* NiSi2 (Fm-3m), +3.6% biaxial strain in the (111) plane: DFT (LDA) average volume per atom 13.3 Å³ per atom [lab value: unstrained NiSi2 (Fm-3m): volume 13.17 Å³/atom (diffraction)]
* Mn3ReGa4Si4 (I4mm, No. 107): r2SCAN+rVV10 (remark: doubtful: it includes the strain energy of another functional's geometry) mixing enthalpy with respect to P4/nmm ReGaSi and P4/nmm MnGaSi 21.03 meV/atom
* Pt3Ag5 (R-3m, No. 166): PET-OMAD-S (machine-learned potential) formation energy from the elements 0.00 eV per atom
* ZnPbSn2P3Sb (P1, No. 1): GAM (remark: without LO-TO splitting) highest Γ-point phonon frequency 316 1/cm
* Pt3Au2Cu (P-3m1), -1.5% uniaxial strain along [1-100]: r2SCAN+SOC computed band-gap energy 0.00 eV
* Li2TaBiO6 (R3, No. 146): rev-vdW-DF2 computed band-gap energy 1.47 eV
* BaGa2 (I4_1/amd, No. 141): PET-MAD-S 1.6 (machine-learned potential) average volume per atom 28.4 Å³ per atom
* stishovite (silicon(IV) oxide): rigid-ion Morse (force field) relative energy vs. the P3121 polymorph 258.9 meV/atom
* SrCaO2 (I41/amd): rigid-ion Morse (force field) incompressibility 93 GPa
* Ca3AlN (Pm-3m, No. 221): DFT (LDA) incompressibility 56 GPa
* ordered Sr0.5Ca0.5CuAs (P-3m1, No. 164): WC (remark: doubtful: so small a gap may close between the k-points) computed band-gap energy 0.03 eV
* In2Ga2N3As (Pmm2, No. 25), biaxially strained by +1.2% in the (010) plane: hybrid DFT (HSE06) average volume per atom 16.1 Å³ per atom
* Ti3Ru (Immm), -2% biaxial strain in the (001) plane: hybrid DFT (HSE06) N(E) within ~0.2 eV of EF 0.738 states/eV per atom, mean carrier speed at the Fermi energy 3.205 10⁵ m/s, elastic strain energy 13.89 meV/atom, average in-plane stress (tensile positive) -7.147 GPa
* BaCdOSe (P6_3mc, No. 186): r2SCAN+D4 computed band-gap energy 2.14 eV
* Zr5SiN8 (R-3m): PBE0 (remark: doubtful: the cell and its end members may not have kept one structure) mixing enthalpy with respect to Fd-3m Si3N4 and Fd-3m Zr3N4 185.5 meV/atom
* ordered Hg0.2Zn0.8Te (P3m1, No. 156): r2SCAN+rVV10 electron band mass 0.09 mₑ
* potassium metaniobate (Amm2, No. 38), biaxially strained by +0.8% in the (010) plane: PET-OMat-S+D3(BJ) (machine-learned potential) average volume per atom 13.5 Å³ per atom [lab value: unstrained KNbO3 (Amm2): volume 12.94 Å³/atom (diffraction)]
* CdTiWO6 (P312, No. 149): B3LYP computed band-gap energy 4.49 eV
* Ta4N2PAs (P-6m2, No. 187): DFT (PBEsol) (remark: without LO-TO splitting) highest Γ-point phonon frequency 516 1/cm
* CsLuO2 (P6_3/mmc, No. 194): DFT (PBEsol) direction-averaged n(0) 2.087, birefringence (ne − no) -0.046
* ordered GaP0.5As0.25Sb0.25 (P3m1, No. 156), uniaxial strain ∥ [1-100]: +2%: SG4 computed band-gap energy 0.00 eV
* Zr3NbAg2 (P4/mmm, No. 123), lattice parameters set to Zr3NbPd2 values: DFT (r2SCAN) N(E) within ~0.2 eV of EF 1.064 states/eV per atom, Drude plasma energy ħω_p averaged over directions 4.031 eV, basal-plane Drude plasma energy ħω_p 4.311 eV, unscreened plasma frequency along c 3.405 eV, product of resistivity and electron mean free path, averaged over directions 11.33 10⁻¹⁶ Ω m², ρλ perpendicular to the c-axis 9.893 10⁻¹⁶ Ω m²
* zinc-blende calcium monotelluride: TPSS average volume per atom 45.1 Å³ per atom [lab value: CaTe (Fm-3m): volume 31.93 Å³/atom (diffraction)]
* NiAuIn (Imma, No. 74): PBEsol+DMFT largest screened d-shell local moment in the paramagnetic phase 0.078 μB, largest instantaneous d-shell magnetic moment 0.980 μB, effective mass enhancement 1.306
* MgDyAlPb2 (P3m1): DFT (r2SCAN) N(E) within ~0.2 eV of EF 1.261 states/eV per atom, spin polarization near the Fermi level -84.49 %, largest on-site spin moment 4.464 μB
* Pb7SnSe8 (Fm-3m, No. 225): DFT (PBEsol) (remark: without LO-TO splitting) highest Γ-point phonon frequency 146 1/cm
* ordered GaAlTe2.5Se0.5 (Cm, No. 8): MACE-MPA-0+D3(BJ) (machine-learned potential) formation energy from the elements -0.39 eV per atom
* IrPt3Si8 (Pm-3m, No. 221): vdW-DF2 N(E) within ~0.4 eV of EF 0.254 states/eV per atom
* Ni2InAuSn2 (P-4m2, No. 115): SevenNet-l3i5 (machine-learned potential) incompressibility 93 GPa
* Sc2Zn3Al (Cm): DFT (PBEsol) lowest ω_opt(Γ) (< 0 if imaginary) 47.38 1/cm, electron-phonon coupling strength λ 0.566, electronic MFP λe (T = 300 K) 3.950 nm
* LiSr2AgO4 (P4/mmm, No. 123), ε = +3% along [001], all other strain components zero: hybrid DFT (HSE06) (remark: without LO-TO splitting) highest Γ-point phonon frequency 603 1/cm
* PdCu4Sn (F-43m): DFT (r2SCAN) ρ 9.731 g/cm^3, mean nearest-neighbor separation 2.571 Å, lattice constant a 6.891 Å, average Sn-site bond length (16 nearest neighbors) 2.889 Å